Computed values

1. Ca1 Ge1 In3 N5 (C222₁): HSE calculated least direct gap 1.54 eV, calculated band gap with spin-orbit coupling 1.54 eV
2. N5 Ti4 V1 (P6₃/mmc): r²SCAN largest atomic moment 0.80 μB, magnetisation 0.00 T, size of the spin polarisation at Fermi level 0.00 %, lead of parallel spins over the best other order -18 meV per magnetic atom
3. Hg1 Te4 (P3₁21): HSE calculated least direct gap 1.30 eV
4. Hf5 S14 Se12 Ti8 (0001) surface (P3̄m1): r2SCAN+rVV10 surface energy 0.2 J/m2
5. Al1 Cu1 Si1 Te4 (I4̄): r2SCAN+rVV10 volume 29 Å³/atom
6. Ag4 Cr1 F7 (P2₁): r²SCAN (remark: the magnetic order is undecided) magnetic moment 0.2 μB/atom
7. ScRhZrRuTe2 (R3m), (11-20) surface: RPBE adsorption energy of O by RPBE -0.87 eV, adsorption energy of OH by RPBE -1.07 eV, adsorption energy of O less that of OH by RPBE 0.20 eV
8. Ba4 Br1 Te3 (I4/mmm): r2SCAN+rVV10 density 5.10 g/cm³, energy above competing phases 4 meV/atom, cohesive energy 4.31 eV/atom, states at Fermi level 0.30 per eV per atom
9. Ba3 Co1 O5 (101) surface (P4/ncc): r2SCAN+rVV10 surface energy 0.9 J/m2
10. Al2SnTe4 (I422): HSE06 with spin-orbit coupling excess of the least direct gap over the band gap by HSE06 with spin-orbit coupling 0.11 eV, narrowing of HSE06's band gap by spin-orbit coupling 0.27 eV
11. Pt2AlGe (Pmc21): r²SCAN bulk modulus 167 GPa
12. Cs1 N4 Ta1 W1 (R3̄m): the RPA on formation and cohesion (on r2SCAN's orbitals) formation energy by the RPA -0.61 eV per atom
13. Al5 Li1 Sb4 Te2 (C2): derived from HSE06, and from the study of doping limits (r2SCAN+rVV10, against HSE06's band edges) span between the two doping limits 0.63 eV
14. Ag4 Cd8 I1 In3 Mg1 Se15 (Pm): HSEsol density 5.61 g/cm³, energy above competing phases 19 meV/atom
15. Ba1 Ga4 K2 Si8 Te24 (P422): r2SCAN+rVV10 volume 36 Å³/atom
16. CsCdInS3 (C2/c): HSE calculated least direct gap 3.00 eV, calculated band gap with spin-orbit coupling 2.97 eV
17. Ba1 La3 Sb3 (213̄1) surface (R3c): r²SCAN surface energy 0.7 J/m2
18. As1 In3 P2 (Cc): HSE calculated band gap 1.1 eV
19. Co6 F16 Na1 Y1 (I422): r2SCAN+U magnetic moment 0.2 μB/atom
20. Ga1 O6 Y3 (Cmc2₁): HSE calculated least direct gap 5.57 eV [experiment: band gap 5.49 eV (powder, UV-visible absorption)]
21. Ga3 Ni1 Rh4 (Pmmm), neutral Ga vacancy (V_Ga): r²SCAN change of the net moment by a vacancy 0.99 μB
22. Ti3Te7 (Pmmn), scheme: MBD-FI, parts: layers: HSE06 without dispersion (on r2SCAN+D4's structures) exfoliation energy in HSE06 without a dispersion term 1.3 meV/Å²
23. Mn4 Rh3 Te4 (Pmm2): r²SCAN calculated band gap 0.0 eV
24. Sb4TeSe5 (P21/c): G0W0 with spin-orbit coupling calculated band gap 1.1 eV
25. La2CuScO6 (P21/c): r²SCAN density 6.41 g/cm³, energy above competing phases 48 meV/atom, cohesive energy 6.28 eV/atom
26. O3 Sn1 Zr1 (R3̄): r²SCAN density 4.70 g/cm³, energy above competing phases 136 meV/atom, cohesive energy 6.16 eV/atom
27. Ge6 Os7 Sc4 (Im3̄m): r²SCAN magnetic moment 0.1 μB/atom
28. Bi1 Ge1 La1 Mg1 O6 (R3): r2SCAN+U (remark: with spin-orbit coupling) energy above competing phases 45 meV/atom
29. As1 Li7 O2 (Fd3̄m): r²SCAN formation energy -1.4 eV/atom
30. barium nitridoborate (P2₁2₁2₁): r²SCAN bulk modulus 59 GPa
31. monoclinic CuO (C2/c), (110) surface: r2SCAN+U+rVV10 surface energy 1.7 J/m2
32. InSe (Pnnm), (101) surface: r²SCAN surface energy 0.4 J/m2